First-principles data

With PBE, we obtain for W2B [Pbcn] a computed band gap of 0.00 eV. In experiments on W2B (I4/mcm), the band gap is 0 eV (a metal, no gap).
Calculations on TaNbC2 [P-6m2] (-1.6% equibiaxial strain in (0001)) with PW91 yield a computed band gap of 0.00 eV.
With PBEsol, we obtain for SnSiTe [P4/nmm] (+2.4% equibiaxial strain in (001)) a computed band gap of 0.00 eV.
Calculations on InAl2As3 [P3m1] with GW (G0W0@LDA) yield a computed band gap of 1.36 eV.